According to r2SCAN, monoclinic SnZrPb2O7 [C2, no. 5] (remark: without LO-TO splitting) has an ω_max(Γ) of 670 cm^-1. At the AM05 level, K2NaTaO8 [I-42m] (remark: without LO-TO splitting) shows an ω_max(Γ) of 883 cm^-1. According to r2SCAN, La2In2Si3Ge [P3m1] has a density of states within about 0.4 eV of the Fermi energy of 0.356 states/eV per atom, a maximum phonon frequency at Γ (simulation cell) of 298.3 cm^-1 and a mixing energy relative to LaInSi2 and LaInGe2 in the P-3m1 structure of 20.30 meV/atom. According to r2SCAN, tetragonal Lu3GaAlN5 [I4mm, no. 107] has a heat of formation of -1.34 eV atom⁻¹. Experimentally, unstrained Ni (fcc, Fm-3m) has an ordered moment of 0.6 μB (for Ni, 0 K, neutron diffraction). According to r²SCAN+rVV10, hcp nickel (+4.5% [1-100]/[11-20] shear strain) has a density of states within about 0.2 eV of the Fermi energy of 1.489 states/eV per atom, an average Fermi velocity of 2.589 10⁵ m/s, a DOS spin polarization near EF of -80.64 % and a largest local spin magnetic moment μ_spin of 0.697 μ_B. According to MS2, CaGaH5 [F-43m] has a CBM effective mass of 0.44 m₀. At the HSE06 level, MgCdPd3Si [R3m] (+1.6% uniaxial strain along [1-100]) shows a theoretical band gap Eg of 0.00 eV. At the r2SCAN level, hexagonal Zr4AlSiN2 [P-6m2, no. 187] shows a crystallographic density Dx of 5.838 g/cc, a nearest-neighbor distance averaged over all atoms of 2.426 Å, a unit-cell edge length a of 3.248 Å, a cell parameter along the c axis of 13.95 Å and a ⟨d⟩ from the Zr site to its 3 NNs of 2.271 Å. When unstrained ZrO2 (tetragonal (Y-TZP), P42/nmc) is measured, the thermal conductivity is 3 W/(m K) (ceramic, yttria-stabilised). When unstrained ZrO2 (tetragonal, P42/nmc) is measured, the thermal conductivity is 2.5 W/(m K) (ceramic, 293 K, Y2O3-stabilised (Y-TZP)). According to PBEsol, tetragonal zirconium dioxide (+3% [100]/[001] shear strain) has a min. optical phonon freq. at Γ (imag. as negative) of 120.8 cm^-1, an average lattice thermal conductivity at 300 K of 5.451 W/m-K, a lattice thermal conductivity perpendicular to the c axis at 300 K of 6.028 W/m-K, a lattice thermal conductivity κL along c at 300 K of 4.298 W/m-K and a κl,avg (300 K, no isotope scattering) of 5.471 W/m-K. At the HSE06 level, Ta2VCN2 [Cm] shows a theoretical band gap Eg of 0.00 eV. At the SevenNet-l3i5 (machine-learned potential) level, trigonal Ti5MoAl2C4 [P3m1, no. 156] shows a bulk modulus B of 164 GPa. At the vdW-DF3-opt1 level, orthorhombic NbVO5 [Pmn21, no. 31] (+0.8% biaxial strain parallel to (001)) shows a mean atomic volume of 13.1 Å³/atom. At the PET-MAD-S 1.6+D3(BJ) (machine-learned potential) level, Zn6Te5S [Cm] shows a min. optical phonon freq. at Γ (imag. as negative) of 41.67 cm^-1. At the GAM level, rhombohedral PdNi2Ge4 [R-3m, no. 166] shows a mean atomic volume of 15.9 Å³/atom. As measured, BeO (bromellite, P63mc) at ambient pressure has a highest zone-centre phonon of 1097 cm⁻¹ (Raman). According to r2SCAN, β-beryllia (at a pressure of 5 GPa) (remark: without LO-TO splitting) has an ω_max(Γ) of 1006 cm^-1. In the lab, unstrained BaZnO2 (P3121) shows a volume of 17.00 Å³/atom (diffraction). According to PBEsol, BaZnO2 [Cmcm] (-1% biaxial strain in the (010) plane) has a mean atomic volume of 14.9 Å³/atom. When HfO2 (monoclinic, P21/c) is measured, the highest zone-centre phonon is 774 cm⁻¹ (highest Raman-active mode, Raman spectroscopy). According to HSE06, orthorhombic hafnia (HfO2) [Pca21, no. 29] (remark: without LO-TO splitting) has an ω_max(Γ) of 745 cm^-1. At the PBEsol level, NaBiSe2 [R3m] (remark: doubtful; without LO-TO splitting) shows an ω_max(Γ) of 175 cm^-1. According to HSE06, orthorhombic MgCdZn2Te4 [Amm2, no. 38] has a theoretical direct gap Eg,dir of 2.095 eV. At the PET-OMat-S (machine-learned potential) level, tetragonal MnCo3Ga4 [P4/mmm, no. 123] shows a mean atomic volume of 12.3 Å³/atom. At the r2SCAN level, tetragonal KAuTe2 [P4/mbm, no. 127] (in the KAuSe2 lattice) shows a theoretical direct gap Eg,dir of 0.961 eV. According to r2SCAN, cubic BaCa [Fd-3m, no. 227] (remark: doubtful: two programs disagree under PBEsol) has a bulk resistivity at room temperature of 55.3 uOhm cm. According to HSE06+D3(BJ), rhombohedral chromium silicon telluride (CrSiTe3) [R-3, no. 148] has a mean atomic volume of 25.6 Å³/atom. At the HSE06 level, orthorhombic indium vanadate (InVO4) [Cmcm, no. 63] (+0.8% axial strain in the [100] direction) shows a theoretical band gap Eg of 4.69 eV. According to r2SCAN, monoclinic SrGeNb2O8 [C2/m, no. 12] (remark: without LO-TO splitting) has an ω_max(Γ) of 918 cm^-1. At the PBEsol level, hexagonal AgF2H [P63/mmc, no. 194] (remark: without LO-TO splitting) shows an ω_max(Γ) of 2176 cm^-1. According to PET-OMat-S (machine-learned potential), GaAlB2Sb4 [Pmm2] (+2% biaxial strain in the (001) plane) (remark: without LO-TO splitting) has an ω_max(Γ) of 487 cm^-1. At the PBEsol level, trigonal LaLuCN2O2 [P3m1, no. 156] shows a Hill-averaged shear modulus GH of 25.04 GPa, a Young's modulus (Voigt–Reuss–Hill average) of 70.22 GPa, an elastic stiffness coefficient c11 of 166.0 GPa, an elastic stiffness coefficient c12 of 94.88 GPa and an elastic stiffness coefficient c13 of 86.78 GPa. At the r2SCAN level, rhombohedral Pb3Hg2Se5 [R3m, no. 160] shows a hole effective mass mh* harmonically averaged over directions of 0.573 m₀. At the PBEsol level, MgGaAlSe2STe [P1] shows a Hill-averaged shear modulus GH of 18.37 GPa, a Young's modulus (Voigt–Reuss–Hill average) of 47.03 GPa, a maximum phonon frequency at Γ (simulation cell) of 407.3 cm^-1, a mixing energy relative to MgGaAlSe3Te and MgGaAlS3Te in the P1 structure of 1.584 meV/atom, a Poisson's ratio (Voigt–Reuss–Hill average) of 0.280 and a polycrystalline longitudinal sound velocity of 3.857 km/s. At the HSE06 level, ZnSiS3 [R-3] (remark: without LO-TO splitting) shows an ω_max(Γ) of 503 cm^-1. According to HSE06, B20 PtAl (+1.6% biaxial strain parallel to (111)) has a mean atomic volume of 14.7 Å³/atom.